DFT results

compound  symmetry  system  experimental value  theory  remark  net magnetic moment [μB per atom]
spinel GeFe2O4  -  -  -  PBEsol  -  1.1
CaMnSi  P4/nmm  +1.5% uniaxial strain along [001]  -  LDA  -  0.6
CoCu  P-6m2  +1% uniaxial strain along [11-20]  -  RPBE  -  0.8
YNi3Ga2  P6/mmm  -  -  PBE  -  0.0
CuPbVF7  C2  -  -  PBE+U  -  0.3
Li2CoSi2O6  C2/c  -  -  r²SCAN  -  0.3
Hf2VWMn4  R-3m  -  -  LDA  -  0.0
Fe2SeTe  -  sheet  -  PBEsol  -  0.9
rock-salt NdS  -  -  -  PBE  -  1.8
Ba2Mg2NiF10  C2/m  -  -  r²SCAN  -  0.1
Li4Mn4PAs3  Amm2  -  -  PBE  -  0.5
cubic perovskite BaRuO3  -  +2% uniaxial strain along [111]  unstrained BaRuO3 (3C cubic perovskite, Pm-3m): saturation moment per atom 0.16 μB  HSE06  doubtful  0.4
ZrVS4  -  sheet  -  r²SCAN  -  0.2
MgFeO3  R-3  -  -  HSE06  -  0.4
Fe3SO6  R3  -  -  LDA  -  0.4
olivine-type NaGdGeO4  -  -  saturation moment per atom 1.01 μB (polycrystal, in a saturating field, 0.4 K, saturation magnetisation in fields up to 7 T)  PBE+U  -  1.0
NaCrO2  C2/m  -  -  AM05  -  0.0
SrFeCO2  P4/mmm  spins alternating (100) planes  -  MS2  -  0.0
EuZrGeO5  P-1  -  -  PBE+U  -  0.9
Zr2FePt3  R-3m  +5.4% shear strain between [0001] and [1-100]  -  PBEsol  doubtful  0.3
Cr4VN5  R-3m  -  -  PBEsol  doubtful  0.8
ReMn5Pt2  P4/mmm  -  -  r2SCAN+rVV10  -  0.9
Li4Ag2Mn2O7  C2  -  -  r²SCAN  -  0.5
TiV2NbO8  C2/m  +0.8% biaxial strain in the (010) plane  -  PBE  -  0.2